First-principles data

Formula, Symmetry, Case, Method, Remark, Result, measured
AlCl₆Sb, C2/m, "biaxial ε_∥ = +0.5%, (010) plane", GW (G0W0@r²SCAN), -, calculated direct band gap 6.135 eV, -
TaW4MoN6, P-6m2, +3% biaxial strain in the (11-20) plane, DFT (r2SCAN), -, volume 11 Å³/atom, -
Pd₅Ti₂Zr, P4/mmm, -, EAM (force field), doubtful: it relaxed to a cell whose proportions differ from the given one's by over 8%, volume 17 Å³/atom, -
Ru2NiSi2, P3m1, -, MACE-MPA-0 (machine-learned potential), -, volume 15 Å³/atom, -
Pd, Im-3m, -, LAK, -, volume 16 Å³/atom, Pd (Fm-3m): volume 14.71 Å³/atom (diffraction)
GaMnSr, P4/nmm, -, DFT (r2SCAN), -, calculated energy gap 0.0 eV, -
MoSe₄Ta₂Te₂, P3m1, -, r²SCAN+rVV10, -, E_f -0.7 eV/atom, -
HfSi₂Zr, P4/mmm, [100] axis strained uniaxially by +3%, DFT (r2SCAN), -, lowest ω_opt(Γ) (< 0 if imaginary) 96.36 cm⁻¹, -